formula & symmetry & case & measured & method & remark & calculated bandgap [eV] \\
\hline
rhombohedral AlNaS2 & R-3m, #166 & - & - & HSE06 & - & 3.6 \\
tetragonal Al3NiAg2 & P4/mmm, #123 & fixed Rh2NiAl3 cell & - & HSE12s & - & 0.0 \\
BaO & P42/mnm & - & BaO (Fm-3m): band gap = 3.8 eV & rMGGAC & - & 2.3 \\
monoclinic gallium germanium telluride & C2/m, #12 & +1.5% [100] uniaxial strain & - & HSE06 & - & 0.7 \\
orthorhombic MgSiN2 & Pna21 & - & band gap = 5.6 eV (X-ray emission and absorption) & HISS & - & 6.5 \\
SrO & P63/mmc & - & SrO (NaCl type, Fm-3m): band gap = 6.0 eV (approximate) & r2SCAN & doubtful: two programs disagree under PBEsol & 3.5 \\
indium nitride & - & sheared by +1.5% between the [1-100] and [0001] axes & unstrained InN (P63mc): band gap = 0.7 eV (photoluminescence) & HSE06 & - & 0.7 \\
alpha-germanium monosulfide & - & -1.6% [001] uniaxial strain & unstrained GeS (Pnma): band gap = 1.8 eV (300 K) & rVV10 & - & 1.2 \\
cubic HfSrF6 & Fm-3m, #225 & - & - & HSE06 & - & 9.3 \\
CaAgZnSi2 & I-4m2 & +1.5% biaxial strain in the (001) plane & - & HSEsol & - & 0.0 \\
tetragonal Li2ClI & I-42d, #122 & (001) in-plane biaxial strain of +3%, no out-of-plane cell relaxation & - & GW (G0W0@r2SCAN) & - & 6.8 \\
rhombohedral BiBa2SbO6 & R-3, #148 & biaxially strained by +1% in the (0001) plane & - & DD-RSH-CAM & - & 3.7 \\